Calculated properties

According to PBE, α-silver orthovanadate has a ΔH$_{f}$ of -1.12 eV atom⁻¹.
According to optB88-vdW, MnPd (space group Pm$\bar{3}$m) has a site-resolved spin magnetic moment of Mn of 3.75 μB. In the lab, MnPd (CuAuI type, P4/mmm) shows an ordered moment of 4.4 μB (for Mn, 298 K, neutron diffraction).
At the r2SCANh level, monoclinic Ba2CuTeO6 (space group C2/m) (structure relaxed at the r²SCAN level) shows a theoretical bandgap of 2.64 eV.
At the B3LYP level, ceria (cerium dioxide) shows a C33 of 373 GPa, a C44 of 49.5 GPa and a C66 of 49.5 GPa. In the lab, it shows a C44 of 60 GPa (Brillouin scattering).
At the revPBE+D3 level, rock-salt cesium hydride shows a ΔH$_{f}$ of -0.22 eV atom⁻¹. Experiment gives it a formation enthalpy of -54.21 kJ/mol (fcc).
At the vdW-DF-cx level, rock-salt cesium fluoride shows a C33 of 48.4 GPa, a C44 of 7.1 GPa and a C66 of 7.1 GPa. When it is measured, the C44 is 8 GPa (rocksalt, 298 K, room-temperature data).
At the PBEsol level, Eu3In2P4 (space group Pnnm) shows a ΔH$_{f}$ of -0.91 eV atom⁻¹.
According to r2SCAN, orthorhombic tantalum(V) nitride (remark: the highest of several in any direction) has a longitudinal-optical (LO) phonon frequency at the Brillouin zone center of 962 cm-1.
At the r2SCAN+rVV10 level, Ba2CoWO6 (barium cobalt tungsten oxide) (space group Fm-3m) shows a ΔH$_{f}$ of -2.69 eV atom⁻¹.
At the BLYP level, Nd$_{2}$Ti$_{2}$O$_{7}$ (neodymium dititanate) (space group P2$_{1}$) (remark: of the electrons alone, at long wavelengths) shows an optical index n of 2.29 and a birefringence of 0.136.
At the rVV10 level, NdPO4 (space group P21/c) shows a unit-cell parameter a of 6.483 angstrom, a lattice parameter b of 7.033 angstrom, a lattice parameter c of 8.226 angstrom and a β angle of 126.35 deg. In experiments on it, b = 6.956 Å (powder X-ray diffraction, on the paper's own axes).
At the BLYP level, cubic spinel cadmium chromite shows an ε(0) of 12.5.